Simulation summary

At the hybrid DFT (HSE06) level, triclinic Al1 As2 B1 Ga1 P1 (P1) (ordering with P1 symmetry, 50% of pairs unlike) shows a V/N of 18.7 Å³/atom.
According to PBEsol+DMFT, orthorhombic ordered SrMn₂Si₁.₅Ge₀.₅ (Amm2) (at 8 GPa) has a maximum long-time d-shell magnetic moment in the paramagnetic phase of 1.849 μB and a max. d-shell μ_inst of 2.558 μB.
According to CHGNet 0.3.0 (machine-learned potential), 8H-SiC (P6₃mc) (-2.4% isotropic strain within the (112̄0) plane) has a V/N of 10.3 Å³/atom. In experiments on unstrained SiC (8-layer polytype, P63mc), the volume is 10.34 Å³/atom (diffraction).
According to MACE-MPA-0 (machine-learned potential), trigonal Cu1 Ni2 Ti3 (P3̄m1) has a VRH shear modulus G of 19.48 GPa, a polycrystalline Young's modulus (Hill) of 55.77 GPa, an elastic stiffness c11 of 174.0 GPa, an elastic stiffness c12 of 141.2 GPa, an elastic stiffness c13 of 99.81 GPa and an elastic stiffness c33 of 193.5 GPa.
According to DFT-PBEsol, tetragonal Fe5 Ni1 Pt4 (P4/mmm) (+1.5% strain along the [001] axis, no transverse cell relaxation) (remark: doubtful) has an energy difference ΔE with respect to the unstrained lattice of 2.902 meV per atom.
At the rMS-RPBEl level, trigonal S4 Te4 Ti3 V1 (P3m1) (fixed VSn₃S₄Te₄ cell) shows a largest local spin magnetic moment μ_spin of 1.533 μB.
At the DFT-PBEsol level, monoclinic As2 Au3 Y1 (C2/m) shows a heat of formation of -0.41 eV per atom.
At the rigid-ion Morse (force field) level, tetragonal Ge2 O7 Sr3 (I4/mmm) shows an incompressibility of 152 GPa.
According to hybrid DFT (HSE06), rhombohedral Ca4 Se3 (R3̄m) has a V/N of 29.1 Å³/atom.
According to DFT-PBEsol, cubic Co1 Fe1 In1 Zr1 (F4̄3m) has a lowest zone-center optical phonon frequency (negative if imaginary) of 199.0 cm-1.
According to PET-MAD-S 1.6 (machine-learned potential), monoclinic Ni1 Ru3 W2 (Cm) (+2.4% isotropic strain within the (100) plane) has a V/N of 14.3 Å³/atom.
According to DFT-PBEsol, hexagonal Cd1 S1 (P6₃mc) (remark: without LO-TO splitting) has a highest Γ-point phonon frequency of 297 cm-1. Experimentally, Cd1 S1 (F-43m) has a highest zone-centre phonon of 246 cm⁻¹ (film, 4.1 nm, 100 K, in situ resonant Raman).
According to DFT-PBEsol, rhombohedral Co9 Hf2 Ta1 (R3̄m) (+1.5% isotropic strain within the (0001) plane) has a N(E) within ~0.4 eV of EF of 1.460 states/eV per atom, an energy difference ΔE with respect to the unstrained lattice of 7.817 meV per atom and a mean biaxial stress (tension positive) of 6.672 GPa.
According to LAK, orthorhombic ordered K₀.₂Na₀.₈Br (Immm) has a harmonic average of the effective mass of holes over crystal directions of 1.405 m₀.
At the RPA@r2SCAN level, monoclinic Co1 Nb1 (P2/m) shows a heat of formation of -0.02 eV per atom.
According to r2SCANh, double perovskite Ba₂MgUO₆ has a calculated lowest direct band-gap energy E_dir of 3.333 eV.
According to MS-PBEl, rhombohedral Al1 Cu6 (R3̄) (remark: doubtful: it includes the strain energy of another functional's geometry) has a heat of formation of -0.06 eV per atom.
According to DFT-PBEsol, monoclinic Al1 Cl6 Lu1 (C2) (remark: doubtful) has a harmonic average of the effective mass of holes over crystal directions of 1.843 m₀.
At the DFT-PBEsol level, orthorhombic Co3 Zn1 (Imm2) (fixed Rh₃Zn cell) shows a N(E) within ~0.2 eV of EF of 1.298 states/eV per atom, an average vF of 1.889 10⁵ m/s, a spin polarization near the Fermi level of -72.12 % and a largest local spin magnetic moment μ_spin of 1.731 μB.
According to DFT-PBEsol, LaDyNi4Ga2 (P-6m2) has a heat of formation of -0.52 eV per atom.
At the DFT (r2SCAN) level, trigonal Cd5 Hg1 S5 Te1 (P3m1) shows an incompressibility of 56 GPa.
According to DFT (LDA), BaZnBiSb (I4/mmm) has a V/N of 29.0 Å³/atom.
At the hybrid DFT (HSE06) level, Cd2Zn3Ga3 (R32) (+2% biaxial strain in the (0001) plane) shows a V/N of 18.8 Å³/atom.
According to DFT (r2SCAN), monoclinic Hf1 Ni1 Si4 Zr2 (Pm) (-0.75% isotropic strain within the (010) plane) has a cell length a of 5.050 Å, a unit cell dimension b of 3.771 Å, a lattice parameter c of 7.018 Å, a crystal density of 6.699 g/cm³, an average distance from each atom to its closest neighbor of 2.478 Å and a minimum first-shell distance around Si of 2.265 Å.